Simulation summary

At the r²SCAN level, tetragonal BeCoNiSi [P4/nmm] shows a ΔEf of -0.51 eV/atom.
According to r²SCAN, tetragonal Sc₂Te [P4/nmm] has a density of 5.28 g/cm³, an energy above the convex hull of competing phases of 34 meV per atom, an atomization energy per atom of 4.33 eV/atom and a DOS(EF) of 0.54 per eV per atom.
According to HSE06, rhombohedral GeS₃Sb [R-3] has a calculated lowest direct bandgap of 1.95 eV and a calculated band gap in the presence of spin-orbit coupling of 1.78 eV.
According to r²SCAN, monoclinic Nb₄S₄Ti [Cm] has a B0 of 131 GPa.
According to r2SCANh, tetragonal Hf₅N₈Ti [I-4] (non-spin-polarized) has a ΔEf of -1.74 eV/atom.
According to r²SCAN, the (105) tetragonal CaIr₂Si₂ surface [I4/mmm] has an electron work function of 3.51 eV.
According to r²SCAN, tetragonal Ge₂Sn [I4₁/amd] has a volume per atom of 26.8 A^3/atom.
At the r²SCAN level, cubic CaF₆Pa [Fm-3m] (remark: the magnetic order is undecided) shows a net magnetic moment μ of 0.12 μ_B/atom.
At the r2SCAN+rVV10 level, the (010) orthorhombic CrTa₅Te₄ surface [Cmmm] (non-spin-polarized) shows an electron work function of 3.86 eV.
At the r2SCAN+rVV10 level, NbHgZn6 [Fm-3m] shows a ΔEf of 0.02 eV/atom.
At the r2SCAN+rVV10 level, chalcopyrite GaAlAs2 [I-42d] shows a density of 4.52 g/cm³, an energy above the convex hull of competing phases of 4 meV per atom and an atomization energy per atom of 3.74 eV/atom.
At the r²SCAN level, trigonal Al₂Cd₂Hf₈N₅ [P-3m1] shows a ΔEf of -1.16 eV/atom.
At the r2SCAN+U level, γ-lithium iron(III) oxide shows a B0 of 140 GPa. Experiment gives LiFeO2 (disordered rock salt, Fm-3m) a bulk modulus of 152.8 GPa (300 K, synchrotron powder XRD).
At the r²SCAN level, NaLiMg2Zn2Al2Te8 [P-4] shows a volume per atom of 31.6 A^3/atom.
According to r²SCAN, tetragonal AcMgSi [P4/nmm] has a shear modulus of 40 GPa and a Young modulus of 97 GPa.
At the r2SCAN+rVV10 level, MoSi7Se8S7Cl [P1] shows a calculated band-gap energy of 1.45 eV.
At the r²SCAN level, the (100) tetragonal C₂N₅Ti₈ surface [P4₁2₁2] shows an electron work function of 3.12 eV.
According to r²SCAN, the (210) orthorhombic BeGeN₂ surface [Pna2₁] has a γ_surf of 2.29 J/m².
According to r²SCAN, KEuCo4P4 [Cmmm] has a density of 5.58 g/cm³, an energy above the convex hull of competing phases of 34 meV per atom, an atomization energy per atom of 4.26 eV/atom and a DOS(EF) of 0.53 per eV per atom.
At the r2SCAN+U level, CePO4 [P6222] (remark: the magnetic order is undecided) shows a net magnetic moment μ of 0.06 μ_B/atom.
At the r²SCAN level, monoclinic BC₁₆CrGa₁₅V₄₇ [Pm] shows a net magnetic moment μ of 0.00 μ_B/atom.
At the r²SCAN level, triclinic FeGa₃N₃O₉Zn₈ [P1] shows a B0 of 155 GPa.
At the r²SCAN level, the (131) orthorhombic GeMn₅ surface [Cmmm] shows a γ_surf of 1.38 J/m².
According to HSE06, GeO2 [Pbca] has a ΔEf of -1.64 eV/atom. Measurements on GeO2 (hexagonal, P3121) find a formation enthalpy of -552.3 kJ/mol (298 K).